Calculated properties

formula	symmetry	case	theory	volume [Å³/atom]	observed
TiTaRu2	P4/mmm	-	DFT (PBEsol)	14.8	-
Pb1 S2 Zn1	No. 166	-	rev-vdW-DF2	25.5	-
Mg1 O2 Sn1	No. 74	Imm2 ordering	SevenNet-l3i5 (machine-learned potential)	18.1	-
Ti2Nb3Mo3	Pmm2	+2.4% biaxial strain in the (010) plane	DFT (PBE)	17.0	-
Co3 La2	No. 64	(001)-plane biaxial strain: +2%	DFT (PBEsol)	18.2	unstrained Co3 La2 (Cmce): volume = 19.59 Å³/atom (diffraction)
diamond (C)	-	-	r2SCAN meta-GGA	5.7	volume = 5.67 Å³/atom (diffraction)
Cu1 Na1 O2	No. 123	-	SevenNet-l3i5 (machine-learned potential)	11.6	Cu1 Na1 O2 (C2/m): volume = 11.45 Å³/atom (diffraction)
C2 Nb1 V1	No. 74	-	PET-OMat-S (machine-learned potential)	10.3	-
Pt	-	-	DFT (PBEsol)	15.0	volume = 15.08 Å³/atom (diffraction)
ordered Hf0.25Zr0.5Ti0.25N	No. 22	-	PET-MAD-S 1.6 (machine-learned potential)	11.5	-
B2 HfOs	-	(111)-plane biaxial strain: -1%	MACE-MPA-0 (machine-learned potential)	17.0	unstrained HfOs (Pm-3m): volume = 16.99 Å³/atom (diffraction)
Hf2 O6 Sn1 Sr1	No. 123	-	SevenNet-0 (machine-learned potential)	14.2	-
ordered GaP0.25As0.75	No. 156	-	r2SCAN meta-GGA	22.1	-
Co4 Hf4 Si7	No. 139	uniaxial strain ε = -1% along [001]	MACE-MPA-0 (machine-learned potential)	13.7	-
SrFeSiO2	P4/mmm	-	PET-OMat-S (machine-learned potential)	16.0	-
Na3 S3 Sb1 Se1	No. 160	(0001)-plane biaxial strain: -0.75%	r2SCAN meta-GGA	23.8	-